palladium diselenide (PdSe$_{2}$) (space group Pa$\bar{3}$, no. 205) was studied in LDA, where its length of lattice vector a equals 6.092 Å, its theoretical density equals 7.766 g/cm³, its mean nearest-neighbor separation equals 2.504 Å and its closest atom–atom distance equals 2.487 Å. When PdSe2 (distorted pyrite-type orthorhombic, Pbca) is measured, the density is 6.77 g/cm³.

Within r²SCAN+D4, a 2D sheet of 3R-gallium selenide (1L) is found to have a calculated band gap of 2.57 eV. Measurements on GaSe (R3m) find a band gap of 3.5 eV (film, doped, 1 layer, 77 K, Scanning tunnelling spectroscopy).

scheelite-type HfSiO4 (space group I41/a) was studied in CHGNet 0.3.0 (machine-learned potential), where its V/N equals 9.9 Å3/atom. Experiment gives HfSiO4 (I41/amd) a volume of 10.73 Å³/atom (diffraction).

ordered InSe$_{0.75}$S$_{0.25}$ (space group Pmn2$_{1}$, no. 31) was studied in RPBE+D3, where its hole conductivity effective mass (directional harmonic mean) equals 0.192 m_e.